Cs2PbSnI6 (P4/m) (at 6 GPa) was studied in LDA, where its relative change in volume ΔV/V0 equals -17.00 %. Within PBEsol+D3(BJ), tetragonal SrCu2P2O6 (#140) (remark: doubtful: it includes the strain energy of another functional's geometry) is found to have an E_f of -1.34 eV per atom. Within PBEsol, monoclinic CoNiF4 (#14) (-2.25% uniaxial strain along [010], other dimensions held) is found to have a mean nearest-neighbor separation of 1.965 angstrom, a shortest center-to-vertex distance in the Ni coordination polyhedron of 1.972 angstrom and a maximum first-shell Ni–neighbour separation r_max of 1.989 angstrom. Ga2AlP2As (P3m1) was studied in PBE (remark: doubtful), where its mean high-frequency relative permittivity equals 10.67. rhombohedral HfGe4SiN8 (#160) (+1.6% biaxial strain in the (10-10) plane) was studied in PBE+rVV10L, where its calculated energy band gap equals 1.28 eV. hexagonal ZnS (#194) was studied in PET-MAD-S 1.6 (machine-learned potential), where its ΔE relative to P63mc (form 1) equals 327.4 meV per atom. monoclinic TaNbP4 (#8) (+1.5% uniaxial strain along [100]) was studied in HSE06, where its calculated energy band gap equals 0.00 eV. WTiO4 (Cmmm) was studied in PBEsol, where its E_f equals -2.51 eV per atom. cubic diamond (C) (at 1.5 GPa) was studied in LDA (remark: without LO-TO splitting), where its highest Γ-point phonon frequency equals 1328 cm^-1. Experimentally, C (diamond, Fd-3m) at ambient pressure has a highest zone-centre phonon of 1332 cm⁻¹ (single crystal, Raman). Within LDA, monoclinic TaSnSe4 (#10) (on the lattice of TaPtSe4) is found to have a D(E) averaged from about 0.2 eV below to about 0.2 eV above EF of 0.404 states/eV per atom. Within PBEsol, cubic Rb2PdF6 (#225) (remark: doubtful) is found to have a hole eff. mass (directional harmonic avg.) of 7.032 m0. Within PBE+D3(BJ), BiI3 (P-31m) is found to have a volume per atom of 42.3 Å³ per atom. In the lab, BiI3 (R-3) shows a volume of 42.23 Å³/atom (diffraction).